First-principles data

DFT (LDA) gives SnGa2CdO6 (space group P-6m2) (at 9 gigapascals) an average volume per atom of 11.6 Å3/atom.

SevenNet-0 (machine-learned potential) gives ZnCd2S2Se (space group P3m1) (biaxial ε∥ = +0.75%, (0001) plane) an average volume per atom of 25.5 Å3/atom.

PET-OMAD-S (machine-learned potential) predicts that BiSrO3 (space group P21/c) (biaxial ε∥ = +1.5%, (001) plane) has an average volume per atom of 15.6 Å3/atom. In the lab, unstrained BiSrO3 (P21/c) shows a volume of 15.38 Å³/atom (diffraction).

CHGNet 0.3.0 (machine-learned potential) gives ordered In0.75Al0.25N (space group Pm) an average volume per atom of 14.5 Å3/atom.